First-principles data

Q: What does r2SCAN+rVV10 give for the (101) surface plane of orthorhombic Bi3Te (bismuth telluride) (Pmm2, No. 25)?
A: The surface formation energy is 0.40 J/m^2.

Q: What does RPBE give for the (100) surface plane of tetragonal LaRhGe3 (lanthanum rhodium germanide) (I4mm, No. 107)?
A: The DFT-RPBE CO adsorption energy is -1.313 eV.

Task: estimate the HSE06 result for monoclinic NaBa17Cr12S36 (sodium barium chromium sulfide) (C2, No. 5) (remark: the magnetic order is undecided).
Answer: net magnetization 0.02 μB/atom

Q: What does TASK give for triclinic ordered Ba0.5Ca0.5O2 (P-1, No. 2)?
A: The calculated energy gap is 3.85 eV.

Q: What does the study of a defect (r2SCAN+rVV10, against HSE06's band edges) give for Co at an interstitial site (Co(i)) in monoclinic Ba2Cu2S3 (barium copper sulfide) (C2/m, No. 12)?
A: The defect formation enthalpy at mid-gap EF under the growth conditions most favourable to the defect is 2.12 eV and the midgap interstitial formation energy E_form relative to the elemental phase is 1.88 eV.

Q: What does r2SCAN+rVV10 give for the (211) surface plane of tetragonal CdSb2 (cadmium antimonide) (I4122, No. 98)?
A: The surface formation energy is 0.50 J/m^2.

Q: What does r2SCAN+rVV10 give for stannite Cu2HgSiTe4 (I-42m)?
A: The Wulff shape elongation is 1, the Wulff shape flatness is 1.15, the percentage area of the main crystallographic form in the equilibrium habit is 36 %, the weighted surface energy of the Wulff shape is 0.50 J/m^2, the 5 nm particle formation energy is -0.019 eV atom⁻¹ and the Wulff shape sphericity Ψ is 0.95.

Task: estimate the r²SCAN result for a dilute F solute in TaNb2C3 (C2/m).
Answer: solution energy of F on the C site -2.47 eV, ΔH_sol(F on C site) at saturation 1.40 eV and volume change per F atom substituting for C 5.0 Å^3

Task: estimate the r²SCAN result for tetragonal Pd17In4Se4 (palladium indium selenide) (I4/m, No. 87).
Answer: mean atomic volume 16.8 Å3/atom

Q: What does r²SCAN give for hexagonal germanium(IV) oxide?
A: The formation energy from the elements is -1.76 eV atom⁻¹.
When it is measured, the formation enthalpy is -550 kJ/mol (298 K, thermochemical tables).

Task: estimate the r²SCAN result for the tetragonal Zr-Nb-Rh compound Zr2Nb2Rh (110) surface (I4/mmm, No. 139).
Answer: surface formation energy 1.97 J/m^2

Task: estimate the HSE06+D3 result for monoclinic AgZnGaSe3 (silver zinc gallium selenide) (Cm, No. 8).
Answer: net magnetization 0.00 μB/atom